Simulation summary

WReO6 (P4/mmm) / PET-OMAD-S (machine-learned potential) / bulk elastic modulus 240 GPa
Sn₂Na (No. 139) / PBE+D3(BJ) / E_form -0.2 eV per atom; vs lab value: Sn2Na (phase not stated): formation enthalpy = -20 kcal/mol (298 K)
NiTiSi₂ (No. 123), -0.75% biaxial strain parallel to (110) / PBEsol / lattice strain perpendicular to the (110) planes 0.587 %
germanium (Ge) / Tersoff (force field) / V/N 23 Å3/atom; vs lab value: volume = 22.63 Å³/atom (298 K, diffraction)
AlMnSr₃O₆ (No. 15) / r²SCAN / largest atomic spin magnetic moment 3.650 μB
Zn2Pb (Fd-3m) / PBE / lowest zone-center optical phonon frequency (negative if imaginary) 54.89 cm^-1
calcium metavanadate (CaV₂O₆) (No. 225) / PBE / V/N 12 Å3/atom
SnGe₂N₄ (No. 74) / PBEsol / V/N 11 Å3/atom
Sb2OS2, sheet, +4.8% uniaxial strain in its plane, at right angles to a shortest lattice vector, other dimensions held / LAK / electron affinity 3.1 eV
MoW (No. 65), +1% biaxial strain parallel to (010) / PBE / density of states within about 0.2 eV of the Fermi energy 0.547 states/eV per atom / mean Fermi velocity ⟨vF⟩ 7.555 10⁵ m/s / energy difference ΔE with respect to the unstrained lattice 4.248 meV per atom / average in-plane stress (σxx + σyy)/2 (tensile > 0) 4.451 GPa
HgCdS₂ (No. 160) / r2SCAN+D4 / calculated smallest direct gap 0.531 eV
rock-salt cadmium selenide / PBE / mean Fermi velocity ⟨vF⟩ 4.315 10⁵ m/s
SrMgSeTe (R3m) / r²SCAN / V/N 29 Å3/atom
Zn₃Se₂Te (No. 44) / SevenNet-l3i5 (machine-learned potential) / bulk elastic modulus 52 GPa
Al₂ScInN₄ (No. 156), +2% biaxial strain parallel to (10-10) / HSE06 / calculated smallest direct gap 2.436 eV
SrTiO3 (P4mm), at 10 GPa / PBEsol (remark: without LO-TO splitting) / highest phonon wavenumber at q = 0 (without LO–TO splitting) 593 cm^-1; vs lab value: SrTiO3 (cubic perovskite, Pm-3m) at ambient pressure: highest zone-centre phonon = 546 cm⁻¹ (earlier experimental reports)
Nb₃TaN₄ (No. 25) / PBE (remark: without LO-TO splitting) / highest phonon wavenumber at q = 0 (without LO–TO splitting) 575 cm^-1
spinel magnesium gallate (No. 227), +2% biaxial strain parallel to (001) / GFN1-xTB (tight binding) / V/N 11 Å3/atom
Hf₃SiO₈ (No. 71), under uniaxial strain of -1.6% in the [010] direction / PBEsol / calculated bandgap energy 2.7 eV
hafnium titanate (HfTiO₄) (No. 119), +2% biaxial strain parallel to (001) / rSCAN / calculated smallest direct gap 2.844 eV
Ag₂LiH₆ (No. 150), (10-10) in-plane biaxial strain of +3%, no out-of-plane cell relaxation / PBEsol / density of states within about 0.2 eV of the Fermi energy 0.113 states/eV per atom / energy difference ΔE with respect to the unstrained lattice 4.250 meV per atom / average in-plane stress (σxx + σyy)/2 (tensile > 0) 2.811 GPa
Mg₄SSeTe₂ (No. 123) / PBE / calculated smallest direct gap 1.053 eV
Al₃Ni₂Ti (No. 164) / PBE / V/N 14 Å3/atom
CaF2-type In₂Pt / PET-MAD-S 1.6 (machine-learned potential) / E_form -0.6 eV per atom